First-principles data

crystal & symmetry & case & functional & remark & result & observed \\
\hline
Cs$_{2}$CdSnTe$_{4}$ & I$\bar{4}$2m & - & r²SCAN+rVV10 & - & volume per atom 39 Å3/atom & - \\
K3Ca2Cl7 & I4/mmm & (101) surface & r²SCAN+rVV10 & perhaps lowered by a distortion & surface energy γ 0.2 J/m² & - \\
ScAlN$_{2}$ & Pmc2$_{1}$ & - & HSE & - & theoretical min. direct gap 4.27 eV & - \\
SrMg$_{2}$Pd & Cmcm & - & r²SCAN, for its lowest face & - & surface energy 0.61 J/m²; work function 2.48 eV & - \\
CaPd$_{5}$Ge$_{2}$ & I4/mmm & (101) slab, slab: large & r²SCAN & - & sulfur adsorption energy calculated with the r²SCAN functional -1.614 eV & - \\
AgMgGaTe$_{3}$ & C222$_{1}$ & - & the study of doping limits (r²SCAN, against HSE06's band edges) & - & p-type doping limit relative to the valence band maximum 0.25 eV; E$_{C}$ − E$_{F}$ at the n-type doping limit 0.55 eV & - \\
PbBiVO$_{5}$ & P$\bar{1}$ & neutral vacancy on the O sublattice & r²SCAN & - & change in total cell magnetization due to one vacancy 0.00 μB & - \\
LiC$_{5}$H$_{3}$O$_{4}$N$_{2}$·H$_{2}$O & P1 & - & HSE & - & volume per atom 11 Å3/atom & volume 9.52 Å³/atom (110 K, diffraction) \\
In$_{2}$SnTe & I$\bar{4}$2d & - & HSE06 with spin-orbit coupling where it matters, averaged at 300 K, over all directions & - & average effective mass of holes with the HSE06 hybrid functional 0.45 mₑ & - \\
Mg$_{8}$Hg$_{7}$SiO$_{16}$ & C2/m & - & B3LYP & - & E$_{f}$ -1.7 eV per atom & - \\
orthorhombic LaTiO$_{3}$ & Pnma & - & r²SCAN+U & - & volume per atom 13 Å3/atom & volume 12.52 Å³/atom (diffraction) \\
HfTi$_{7}$O$_{16}$ & Immm & - & r²SCAN, harmonic & - & min ω$_{opt}$(Γ) (r2SCAN, < 0 if imaginary) -92 cm-1; highest Γ-point phonon frequency without LO-TO splitting (r2SCAN) 821 cm-1; minimum r2SCAN phonon frequency at cell-doubling zone-boundary points (negative if imaginary) -79 cm-1; r2SCAN imaginary soft-mode frequency (most negative value, 0 if none) -92 cm-1; upper limit of the r2SCAN phonon spectrum 824 cm-1 & - \\
CsC$_{2}$N$_{5}$ & C2/c & interstitial B & r²SCAN & - & change in cell volume induced by one extra boron atom 30.8 Å^3; change in the cell's net magnetic moment due to a single boron interstitial 1 μB & - \\
Pt$_{2}$Bi$_{5}$ & C2/c & (001) slab & r²SCAN+rVV10 & perhaps lowered by a distortion & surface energy γ 0.7 J/m² & - \\
Ca$_{3}$MgO$_{4}$ & Cmmm & substitutional Mn on the Ca site & the study of a defect in HSE06 (with r²SCAN's lattice and size correction) & - & depth of the defect donor level from the conduction band edge (HSE06 hybrid functional) 3.47 eV; HSE06 ionization energy of the deepest defect level, measured from the nearer band edge 2.17 eV & - \\
La$_{2}$Pt$_{2}$O$_{7}$ & Fd$\bar{3}$m & - & r²SCAN & - & theoretical min. direct gap 1.60 eV & - \\
Pm$_{2}$HgSe & P4/mmm & - & r²SCAN & - & crystallographic density D$_{x}$ 8.37 g/cm^3; E$_{compound}$ − E$_{competing}$ phases 74 meV per atom; DOS at the Fermi level 0.75 per eV per atom & - \\
Sr$_{4}$ZrN$_{4}$ & P$\bar{1}$ & - & HSE & - & theoretical min. direct gap 1.87 eV; theoretical band gap including spin-orbit coupling 1.77 eV; crystallographic density D$_{x}$ 4.67 g/cm^3; E$_{compound}$ − E$_{competing}$ phases -40 meV per atom & - \\
ZrTi4TaN8 & Amm2 & - & r²SCAN & - & net spin moment 0.0 μB/atom & - \\
Er$_{2}$Zr$_{3}$Sn$_{4}$ & P6$_{3}$/mcm & - & r²SCAN & - & crystallographic density D$_{x}$ 8.39 g/cm^3; E$_{compound}$ − E$_{competing}$ phases 116 meV per atom; DOS at the Fermi level 0.91 per eV per atom & - \\
Zr$_{7}$TiV$_{16}$O$_{56}$ & R$\bar{3}$ & - & r²SCAN & - & elastic shear modulus 32 GPa; elastic modulus (E) 68 GPa & - \\
AgCuZnSnTe$_{4}$ & I$\bar{4}$ & - & HSE & - & volume per atom 31 Å3/atom & - \\
Y$_{2}$CuSi$_{3}$ & Fmmm & - & r²SCAN & - & net spin moment 0.0 μB/atom & - \\
Ag2Al2TeSe3 & C2 & (101) surface & the study of adsorption in HSE06 (starting from r²SCAN+rVV10's structures) & - & E$_{ads}$(S) from HSE06 0.26 eV & - \\